MgVN$_2$ (space group P6$_3$/mmc, no. 194) / RPA@PBEsol (remark: doubtful: it includes the strain energy of another functional's geometry) / formation energy per atom -0.96 eV per atom
Ga$_2$AlN$_2$P (space group P3m1, no. 156), at a pressure of 20 GPa / M06-SX / calculated band gap 0.00 eV
MgTaAu$_6$ (space group P4/mmm, no. 123), biaxially strained by +1.2% in the (100) plane / DFT-HSE06 / V/N 17.6 Å³/atom
Co$_3$AlCu$_3$ (space group Imm2, no. 44) / DFT (LDA) / electronic DOS in a window of about ±0.2 eV centered on the Fermi energy 0.865 states/eV per atom / electron spin polarization in an energy window around E$_F$ -52.53 % / maximum atom-resolved spin moment 1.451 Bohr magnetons
KCdCrBr$_6$ (space group P312, no. 149), biaxially strained by +1% in the (0001) plane / DD-PBE0 / calculated band gap 4.11 eV
C$_4$HClN$_2$S$_2$ (space group P2$_1$/c, no. 14), at a pressure of 1.5 GPa / r²SCAN+D3(BJ) / lowest zone-center optical phonon frequency (negative if imaginary) 38.64 1/cm
NbRu$_2$Al$_3$ (space group P4/mmm, no. 123), +1.12% shear deformation between [001] and [100] / DFT-HSE06 / electronic DOS in a window of about ±0.2 eV centered on the Fermi energy 0.328 states/eV per atom
pentaniobium trisilicide (space group I4/mcm, no. 140) / DFT-r2SCAN / electronic DOS in a window of about ±0.4 eV centered on the Fermi energy 0.394 states/eV per atom
B$_7$As$_3$Sb$_4$ (space group R3, no. 146), biaxially strained by -1.2% in the (0001) plane / DFT-PBEsol / V/N 15.6 Å³/atom
Zn$_3$Cd$_3$SSe$_5$ (space group P3m1, no. 156) / HSE12s / calculated band gap 1.76 eV
AuSi$_4$P$_2$ (space group C2/m, no. 12) / r²SCAN+SOC / electronic DOS in a window of about ±0.2 eV centered on the Fermi energy 0.256 states/eV per atom
LiVSe$_2$ (space group R3m, no. 160) / DFT-PBEsol / hole eff. mass (directional harmonic avg.) 1.274 mₑ / modulus of rigidity (Hill average) 48.58 GPa / polycrystalline Young's modulus (Hill) 118.3 GPa / C11 158.1 GPa / C12 39.46 GPa
AGSe (space group P3m1, no. 156) / DFT-HSE06 / calculated band gap 0.78 eV; vs experiment: AgGaSe2 (chalcopyrite, I-42d): band gap = 1.8 eV (298 K, direct)
Ni$_2$CuSn (space group P4/mmm, no. 123) / DFT-PBEsol / V/N 12.8 Å³/atom; vs experiment: Ni2CuSn (Fm-3m): volume = 13.05 Å³/atom (diffraction)
Cs5KAs2 (space group P-6m2) / DFT-PBEsol / V/N 44.5 Å³/atom
CaLaBiZrO$_6$ (space group R3, no. 146), in the SrLaBiZrO$_6$ lattice / DFT-r2SCAN / energy at which optical absorption first reaches 10 per micrometre 4.408 eV / reflectance at 589 nm 14.13 % / index of refraction n for 589 nm light 2.205 / absorption index k at 589 nm 0.000 / index of refraction n for 193 nm light 2.247 / absorption index k at 193 nm 1.678
Nb$_3$VO$_{10}$ (space group P1, no. 1), biaxially strained by +1.6% in the (001) plane / PET-OMAD-S (machine-learned potential) / V/N 11.8 Å³/atom
Ta$_4$Mo$_3$ (space group C2/m, no. 12), biaxially strained by -1% in the (001) plane / SOGGA11 / calculated band gap 0.00 eV
HfRu4Zn2Ge (space group P4/mmm) / vdW-DF2 / V/N 15.8 Å³/atom
BeCdGeO4 (space group I-4) / TM / V/N 12.0 Å³/atom
Hf$_3$SiC (space group Cmcm, no. 63) / DFT-r2SCAN / longest Hf bond length in the first coordination shell 2.286 angstrom
Ir$_5$CuAl$_4$ (space group P4/mmm, no. 123), biaxially strained by -1.5% in the (001) plane / MACE-MPA-0 (machine-learned potential) / strain energy per atom 6.568 meV per atom / direction-averaged in-plane stress σ$_{ip}$ (positive for tension) -5.090 GPa
Au2CuAlTe4 (space group Aem2) / LAK / calculated band gap 0.00 eV
NbCo$_3$Te$_4$ (space group P$\bar{4}$3m, no. 215) / DFT-r2SCAN / V/N 22.8 Å³/atom
Zr3NbAl2C2 (space group P3m1) / DFT (LDA) (remark: doubtful: it includes the strain energy of another functional's geometry) / formation energy per atom -0.67 eV per atom
Fe$_2$Pt$_3$Al (space group Cmmm, no. 65), spin polarization neglected / DFT-PBEsol / V/N 13.1 Å³/atom
Ga$_3$In$_4$As$_4$Sb$_3$ (space group R3m, no. 160), at a pressure of 8 GPa / DFT-PBEsol (remark: doubtful: the gap is so narrow that the bands may be inverted) / CBM effective mass 0.03 mₑ
stannite Cu$_2$ZnSiTe$_4$ / DFT-HSE06 / calculated band gap 1.03 eV; vs experiment: band gap = 1.47 eV (tetragonal)
FeMn$_2$Ni (space group P2/m, no. 10) / SevenNet-l3i5 (machine-learned potential) / K$_0$ 221 GPa
Nb$_2$RuCo$_3$ (space group R$\bar{3}$m, no. 166), biaxially strained by +3% in the (0001) plane / rVV10 / electronic DOS in a window of about ±0.2 eV centered on the Fermi energy 1.629 states/eV per atom
Ni$_7$Ir (space group P4/mmm, no. 123) / DFT-r2SCAN (remark: doubtful) / V/N 11.2 Å³/atom
PbAt$_2$ (space group P6$_3$mc, no. 186) / r²SCAN+rVV10 / ρ$_{calc}$ 7.756 g/cm^3 / mean distance to the closest neighbouring atom 3.316 angstrom / cell length a 4.614 angstrom / c lattice constant 14.57 angstrom / mean bond length between the Pb site and its 6 nearest neighbours 3.316 angstrom